Calculated properties

clausthalite (PbSe), Hf<sub>Pb</sub> defect, 12.5% Hf-doped by r²SCAN => theoretical largest spacing between adjacent energy levels near the Fermi level 0.831 eV, theoretical electronic gap between occupied and empty levels 0.000 eV; vs experiment: undoped PbSe (Fm-3m): band gap = 0.27 eV (approximate)
Mg<sub>12</sub>La<sub>6</sub>Zn<sub>6</sub>AsP<sub>17</sub> (space group P31m, trigonal) by DSH+SOC => theoretical largest spacing between adjacent energy levels near the Fermi level 1.092 eV, theoretical electronic gap between occupied and empty levels 1.092 eV
In<sub>3</sub>GaSe<sub>2</sub>S<sub>2</sub> (space group Cm, monoclinic), Bi<sub>Se</sub> defect (next to 1 Ga and 2 In), substitution level 1/6 by HISS => theoretical largest spacing between adjacent energy levels near the Fermi level 0.715 eV, theoretical electronic gap between occupied and empty levels 0.671 eV, net spin magnetic moment per cell 1 μ_B, largest on-site spin moment 0.279 μ_B
SiAs, 2D sheet by HISS+SOC => theoretical largest spacing between adjacent energy levels near the Fermi level 2.726 eV, theoretical electronic gap between occupied and empty levels 2.726 eV
calcium tantalum oxide Ca<sub>2</sub>Ta<sub>2</sub>O<sub>7</sub> (space group C2/m, monoclinic), Nb<sub>Ta</sub> defect, substitution level 1/6 by HSE => theoretical largest spacing between adjacent energy levels near the Fermi level 6.002 eV, theoretical electronic gap between occupied and empty levels 6.002 eV
orthorhombic BiF<sub>3</sub> by r²SCAN => theoretical largest spacing between adjacent energy levels near the Fermi level 5.321 eV, theoretical electronic gap between occupied and empty levels 5.321 eV
potassium lithium cadmium oxide KLiCd<sub>3</sub>O<sub>4</sub> (space group Cm, monoclinic) by TASK => theoretical largest spacing between adjacent energy levels near the Fermi level 2.030 eV, theoretical electronic gap between occupied and empty levels 2.030 eV
yttrium scandium nitride YScN<sub>2</sub> (space group P-3m1, trigonal) by HSE => theoretical largest spacing between adjacent energy levels near the Fermi level 0.885 eV, theoretical electronic gap between occupied and empty levels 0.885 eV
AgIn<sub>5</sub>S<sub>4</sub>Se<sub>4</sub> (space group P-42m, tetragonal), P<sub>Se</sub> defect, substitution level 1/8 by HSE (remark: doubtful: a missing or small moment may come from starting with too little spin, or none) => theoretical largest spacing between adjacent energy levels near the Fermi level 0.694 eV, theoretical electronic gap between occupied and empty levels 0.000 eV, net spin magnetic moment per cell 0.000 μ_B, largest on-site spin moment 0.000 μ_B
ilmenite CdSnO3 (space group R-3) by r²SCAN+D3(BJ)-ATM => theoretical largest spacing between adjacent energy levels near the Fermi level 1.833 eV, theoretical electronic gap between occupied and empty levels 1.833 eV; vs experiment: band gap = 3.07 eV (ilmenite)
palladium tin selenide PdSnSe<sub>3</sub> (space group C2/m, monoclinic), Al<sub>Pd</sub> defect, substitution level 1/6 by GGA-PBEsol => theoretical largest spacing between adjacent energy levels near the Fermi level 0.362 eV, theoretical electronic gap between occupied and empty levels 0.000 eV
lanthanum zinc nitride LaZn<sub>3</sub>N<sub>3</sub> (space group P6<sub>3</sub>/mmc, hexagonal), V<sub>Zn</sub>[0] defect (3-fold site), calculated in a cell of 42 atoms by DD-RSH-CAM (remark: doubtful) => theoretical largest spacing between adjacent energy levels near the Fermi level 0.642 eV
magnesium tantalum oxide MgTa<sub>2</sub>O<sub>6</sub> (space group P4<sub>2</sub>/mnm, tetragonal), Ge<sub>O</sub> defect (site 1 of 2), substitution level 1/24 by r²SCAN+D3(BJ)-ATM => theoretical largest spacing between adjacent energy levels near the Fermi level 2.117 eV, theoretical electronic gap between occupied and empty levels 0.703 eV; vs experiment: MgTa2O6 (P42/mnm): optical gap = 4.28 eV (at an unstated temperature, from the absorption edge in transmission, on a single crystal)
magnesium iodide MgI<sub>2</sub> (space group P3m1, trigonal), Te<sub>I</sub> defect (site 3 of 6), substitution level 1/24 by SCAN+rVV10 => theoretical largest spacing between adjacent energy levels near the Fermi level 3.007 eV, theoretical electronic gap between occupied and empty levels 0.000 eV
MgGeAs<sub>2</sub> (space group I-42d, tetragonal), Ti<sub>Mg</sub> defect, substitution level 1/8 by HSE => theoretical largest spacing between adjacent energy levels near the Fermi level 1.189 eV, theoretical electronic gap between occupied and empty levels 1.189 eV, net spin magnetic moment per cell 2 μ_B, largest on-site spin moment 1.490 μ_B
ordered PtS<sub>0.75</sub>Se<sub>1.25</sub>, N<sub>Se</sub> defect (site 4 of 5) in a sheet, 10% N-doped by GFN1-xTB (tight binding) => theoretical largest spacing between adjacent energy levels near the Fermi level 0.941 eV, theoretical electronic gap between occupied and empty levels 0.000 eV
Ga<sub>2</sub>AlB<sub>3</sub>As<sub>6</sub> (space group Cm, monoclinic), B<sub>i</sub>[0] defect, calculated in a cell of 48 atoms by PBE0-1/3 => theoretical largest spacing between adjacent energy levels near the Fermi level 1.452 eV, theoretical electronic gap between occupied and empty levels 1.452 eV, net spin magnetic moment per cell 1 μ_B, largest on-site spin moment 0.202 μ_B
copper indium hafnium selenide CuInHfSe<sub>4</sub> (space group Imma, orthorhombic), Mn<sub>Cu</sub> defect, substitution level 1/4 by PBEsol0 (remark: doubtful: the moment doesn't fit the electron count, so bands are partly filled on this k-mesh) => theoretical largest spacing between adjacent energy levels near the Fermi level 0.953 eV, theoretical electronic gap between occupied and empty levels 0.000 eV, net spin magnetic moment per cell 4.5 μ_B, largest on-site spin moment 4.447 μ_B
potassium actinium lanthanum sulfide K<sub>2</sub>AcLaS<sub>4</sub> (space group P2/m, monoclinic), Cu<sub>i</sub>[0] defect, calculated in a cell of 32 atoms by r²SCAN+D4 => theoretical largest spacing between adjacent energy levels near the Fermi level 2.583 eV, theoretical electronic gap between occupied and empty levels 0.000 eV
Ga4P3Sb (space group I-42m) by HISS => theoretical largest spacing between adjacent energy levels near the Fermi level 1.942 eV, theoretical electronic gap between occupied and empty levels 1.942 eV
In<sub>4</sub>Ga<sub>3</sub>P<sub>6</sub>As (space group Cm, monoclinic) by r²SCAN => theoretical largest spacing between adjacent energy levels near the Fermi level 0.656 eV, theoretical electronic gap between occupied and empty levels 0.656 eV
LaBi<sub>2</sub>O<sub>4</sub>I (space group P4/mmm, tetragonal), Mg<sub>Bi</sub> defect, substitution level 1/8 by HSE => theoretical largest spacing between adjacent energy levels near the Fermi level 2.303 eV, theoretical electronic gap between occupied and empty levels 0.000 eV
Cs<sub>2</sub>MgFeC<sub>6</sub>N<sub>6</sub> (space group Fm-3m, cubic) by HSE => theoretical largest spacing between adjacent energy levels near the Fermi level 5.824 eV, theoretical electronic gap between occupied and empty levels 5.824 eV
BaO<sub>6</sub>Br<sub>2</sub> (space group C2/c, monoclinic) by DD-RSH-CAM => theoretical largest spacing between adjacent energy levels near the Fermi level 8.335 eV, theoretical electronic gap between occupied and empty levels 8.335 eV